Calculated properties

* lithium nickel tungsten oxide (Li₂NiW₂O₈) [P-1, No. 2], V_W⁰ center, W-rich: r2SCAN+U formation enthalpy 12.38 eV
* ScMn₆GaSn₅ intermetallic [P-6m2, No. 187]: r²SCAN bulk modulus B0 68 GPa
* chalcopyrite-ordered Ga₂SbAs, V_Ga⁰ center: r2SCAN+rVV10 formation energy of a vacancy of the most electropositive element 2.65 eV, change in net spin moment caused by a single vacancy 0.00 Bohr magnetons
* KLi₂BO₃ [Pmmn, No. 59]: r²SCAN shear modulus of elasticity 20 GPa, Young's modulus E 53 GPa
* Zn₂Si₂SbAs₃ [C2, No. 5], Mn_Si center: r2SCAN, against HSE06's band edges defect acceptor level above the valence band edge 0.24 eV, trap depth of the deepest defect level, relative to the nearest band edge 0.51 eV
* thallium bismuth telluride (Tl₂BiTe₃) [Immm, No. 71], (010) facet: RPBE surface energy σ 0.07 J m-2
* Ti₂TaMo₂ intermetallic [R-3m, No. 166], (01-15) facet: r²SCAN surface energy σ 2.47 J m-2
* TiPd3In [P4/mmm]: r²SCAN magnetic moment 0.00 μB per atom
* lithium nickel oxide (Li₅Ni₇O₁₂) [P1, No. 1]: r²SCAN theoretical density 5.21 g/cm^3, energy above the lowest-energy combination of other phases 23 meV/atom, crystal binding energy relative to isolated atoms 4.58 eV per atom, total density of states (TDOS) at EF 0.16 per eV per atom
* lanthanum bismuth oxide (La₃BiO₂) [I4/mmm, No. 139], (103) facet: r²SCAN E_vac − EF 2.60 eV
* La12Y11ScO24(O2)12 [Cm], (001) surface: r²SCAN surface energy σ 0.91 J m-2
* Mn₆CuGeN₂ [P4/mmm, No. 123]: r²SCAN volume 12.5 Å³/atom
* scandium pyrogermanate (Sc₂Ge₂O₇) [P2₁/m, No. 11]: HSE calculated energy band gap 5.41 eV
* Rb₂ZrO(P₂O₇) [Pnma, No. 62]: r²SCAN theoretical density 3.16 g/cm^3, energy above the lowest-energy combination of other phases 123 meV/atom, crystal binding energy relative to isolated atoms 5.51 eV per atom
* GdMn3V4O12 [Im-3]: r2SCAN+rVV10 theoretical density 5.88 g/cm^3, energy above the lowest-energy combination of other phases 2 meV/atom, crystal binding energy relative to isolated atoms 6.11 eV per atom
* barium strontium oxide (BaSr₄O₅) [R-3m, No. 166]: r2SCAN+U volume 17.9 Å³/atom
* V4Zn5 [I4/mmm]: r2SCAN+rVV10 formation energy from the elements -0.08 eV per atom
* Mg₈Al₈O₇N₈S [P1, No. 1]: HSE magnetic moment 0.00 μB per atom
* Y₄Ru₄O₁₃F [Imm2, No. 44]: r²SCAN magnetic moment 0.00 μB per atom
* gadolinium lutetium iodide (GdLuI₆) [R3, No. 146]: PBEsol ΔSCF, scaled to measurement estimated lowest 4f→5d absorption energy of Ce³⁺ 3.21 eV
* Co2Ga [Pnma]: r²SCAN E_form of the lowest-energy stoichiometric antisite pair 0.60 eV
* rock-salt magnesium selenide, Ag_Mg center: r2SCAN, against HSE06's band edges defect acceptor level above the valence band edge 0.89 eV, trap depth of the deepest defect level, relative to the nearest band edge 0.89 eV
* Y₅Zn₂Bi intermetallic [I4/mcm, No. 140]: r²SCAN bulk modulus B0 58 GPa
* magnesium zinc telluride (Mg₃ZnTe₄) [P-43m, No. 215], V_Mg⁰ center, Mg-rich: r²SCAN formation enthalpy 4.12 eV